* SrCaTiZrO₆ in F4̄3m: r2SCAN meta-GGA lattice constant a 8.014 Å, density 4.681 g/cm³, mean distance to the nearest neighbour 2.135 Å
* TiVSi₄ in Amm2, +3% [001] uniaxial strain: GGA-PBE lattice constant a 3.555 Å, lattice constant b 3.471 Å, lattice constant c 13.66 Å, density 4.161 g/cm³, mean distance to the nearest neighbour 2.484 Å, shortest distance from Si to its first shell of neighbours 2.402 Å
* Mg2CdZn5O8 in R3m, +1.5% biaxial strain in the (0001) plane: GGA-PBE lattice constant a 3.346 Å, lattice constant c 64.60 Å, density 4.897 g/cm³, mean distance to the nearest neighbour 2.008 Å, shortest distance from Mg to its first shell of neighbours 1.992 Å, longest distance from Mg to its first shell of neighbours 2.032 Å
* NaInCl₄ in R3̄m: GGA-PBEsol lattice constant a 4.888 Å, lattice constant c 20.56 Å, density 3.273 g/cm³, mean distance to the nearest neighbour 2.646 Å, shortest distance from In to its first shell of neighbours 2.410 Å, longest distance from In to its first shell of neighbours 2.410 Å
* Sm₂TiAlO₆ in P4/mmm, under 4.5 GPa: GGA-PBE lattice constant a 3.831 Å, lattice constant c 7.608 Å, density 7.011 g/cm³, mean distance to the nearest neighbour 2.043 Å
* Hf₃P₂S₃ in P6̄2m: GGA-PBE lattice constant a 7.106 Å, lattice constant c 3.568 Å, density 7.381 g/cm³, mean distance to the nearest neighbour 2.566 Å, shortest distance from Hf to its first shell of neighbours 2.486 Å, longest distance from Hf to its first shell of neighbours 2.808 Å
* BaB₆ in Pm3̄m, ε_biax = -1.5% in the (111) plane: GGA-PBEsol lattice constant a 4.217 Å, density 4.479 g/cm³, mean distance to the nearest neighbour 1.916 Å, shortest distance from B to its first shell of neighbours 1.722 Å, longest distance from B to its first shell of neighbours 1.769 Å, strain normal to the (111) plane 0.870 %; vs measured: unstrained BaB6 (Pm-3m): density = 4.25 g/cm³ (X-ray density); unstrained BaB6 (cubic, Pm-3m): a = 4.252 Å
* rhombohedral BaTiO₃ in R3m: GGA-PBE lattice constant a 5.739 Å, lattice constant c 7.085 Å, density 5.748 g/cm³, mean distance to the nearest neighbour 2.055 Å, shortest distance from Ti to its first shell of neighbours 1.870 Å, longest distance from Ti to its first shell of neighbours 1.870 Å; vs measured: a = 5.655, c = 6.955 Å (diffraction); BaTiO3 (perovskite, P4mm): density = 6.02 g/cm³
* IrCoSi₂ in P2₁, ε_biax = +1.2% in the (001) plane: GGA-PBEsol lattice constant a 4.623 Å, lattice constant b 4.654 Å, lattice constant c 4.521 Å, density 10.49 g/cm³, mean distance to the nearest neighbour 2.363 Å, shortest distance from Co to its first shell of neighbours 2.322 Å
* TiMoSe₂S₂ in P6̄m2: PBE+D3(BJ) lattice constant a 3.273 Å, lattice constant c 12.29 Å, density 5.330 g/cm³, mean distance to the nearest neighbour 2.474 Å, shortest distance from Se to its first shell of neighbours 2.521 Å, longest distance from Se to its first shell of neighbours 2.521 Å
* Sc₂Te₃ in C2/c: GGA-PBEsol (remark: doubtful) lattice constant a 9.733 Å
* HfSnS₂Se₂ in P3m1, ε_biax = -3.6% in the (0001) plane: PBE+D3(BJ) lattice constant a 3.570 Å, lattice constant c 12.10 Å, density 6.454 g/cm³, mean distance to the nearest neighbour 2.578 Å, shortest distance from S to its first shell of neighbours 2.520 Å, longest distance from S to its first shell of neighbours 2.558 Å